Q: What does r2SCAN give for GePb11 in P31m?
A: The ΔHf is 0.22 eV/atom.

Task: estimate the r2SCAN result for PdCs₂S₂ in No. 36.
Answer: conduction-band effective mass 1.03 m_e

Task: estimate the PBEsol result for MnIn₃Cd₂S₈ in No. 166.
Answer: volume per atom 21.8 Å³ per atom

Task: estimate the RPA@r2SCAN result for TaMg₂O₃ in No. 164.
Answer: ΔHf -2.52 eV/atom

Task: estimate the r2SCAN result for Al₃Co₃NbTa in No. 99.
Answer: volume per atom 13.7 Å³ per atom

Task: estimate the PBEsol result for Li2MnSiSe4 in I-42m (+2.25% biaxial strain in the (001) plane).
Answer: net magnetic moment μ 0.62 Bohr magnetons per atom

Q: What does PBEsol give for BeCd₃Te₄ in No. 160?
A: The ΔHf is -0.30 eV/atom.

Q: What does r2SCAN give for Ti₂ZrPb₃O₉ in No. 65 (external pressure of 6 GPa)?
A: The a-axis length is 5.616 angstrom, the b lattice parameter is 16.83 angstrom, the unit-cell edge length c is 3.996 angstrom, the density is 8.374 g/cc, the average nearest-neighbour interatomic distance is 2.082 angstrom and the average distance from the Pb site to its 12 nearest neighbors is 2.815 angstrom.

Q: What does HSEsol give for RhIrMn₃S₈ in No. 8 (external pressure of 4 GPa)?
A: The volume per atom is 17.4 Å³ per atom.

Task: estimate the MACE-MPA-0 (machine-learned potential) result for rock-salt cobalt mononitride.
Answer: volume per atom 8.2 Å³ per atom

Task: estimate the r2SCAN result for Zn₄Co₃Fe in No. 123 (under biaxial strain of +3% in the (001) plane).
Answer: volume per atom 12.5 Å³ per atom

Q: What does MACE-MPA-0 (machine-learned potential) give for cubic lanthanum titanium trioxide?
A: The volume per atom is 12.4 Å³ per atom.
As measured, it has a volume of 12.05 Å³/atom (diffraction).

Task: estimate the WC result for Sr2Zn3Al in P-6m2 (+2% biaxial strain in the (11-20) plane, other dimensions held).
Answer: calculated band gap Eg 0.00 eV

Task: estimate the HSE06 result for Ta₅Sc in No. 12.
Answer: ΔHf 0.13 eV/atom

Q: What does PBEsol+DMFT give for CoFeTaTi in No. 216 (under biaxial strain of -1% in the (001) plane)?
A: The maximum PM-phase persistent d-shell moment is 0.564 μB, the largest equal-time local magnetic moment of any d shell is 1.735 μB and the mass enhancement factor is 1.695.

Task: estimate the PBEsol result for Sr3Sc4O9 in R3.
Answer: volume per atom 13.6 Å³ per atom

Task: estimate the MS2 result for AlLaCaS₄ in No. 11.
Answer: calculated lowest direct bandgap 2.284 eV

Task: estimate the TASK result for SrKAs in No. 129.
Answer: harmonic mean of the directional hole effective masses 1.223 m_e and median optical transition energy 5.473 eV

Task: estimate the r2SCAN result for Hg₃CdS₂Te₂ in No. 160 (+2% uniaxial strain parallel to [11̄00]).
Answer: volume per atom 30.8 Å³ per atom

Task: estimate the HSE06 result for Ni₃Mn₃Li₅Mg in No. 44.
Answer: calculated band gap Eg 0.00 eV

Q: What does r2SCAN give for AuIrRh₂Mg₄ in No. 166?
A: The density is 9.477 g/cc, the average nearest-neighbour interatomic distance is 2.660 angstrom, the a-axis length is 4.412 angstrom, the unit-cell edge length c is 21.58 angstrom and the average distance from the Ir site to its 8 nearest neighbors is 2.669 angstrom.

Task: estimate the SOGGA result for Ba₂Ca₂AsBiS in No. 107 (with the lattice vectors of Ba₂Ca₂SbBiS).
Answer: conduction-band effective mass 0.17 m_e

Q: What does PBEsol give for CaCsSbCl₆ in No. 149 (under biaxial strain of +1% in the (0001) plane)?
A: The median optical transition energy is 7.112 eV, the strain-induced change in total energy is 0.434 meV atom⁻¹ and the mean biaxial stress (tension positive) is 0.255 GPa.

Task: estimate the HSE06+D3 result for bcc SF6 in Im-3m (at 6 GPa) (remark: doubtful: the pseudopotential, basis or grid may have caused an error).
Answer: a-axis length 5.384 angstrom and density 3.108 g/cc
In experiments on SF6 (Im-3m) at ambient pressure, a = 5.89 Å (190 K, neutron powder diffraction). In experiments on SF6 (phase not stated) at ambient pressure, the density is 2.863 g/cm³ (77.95 K).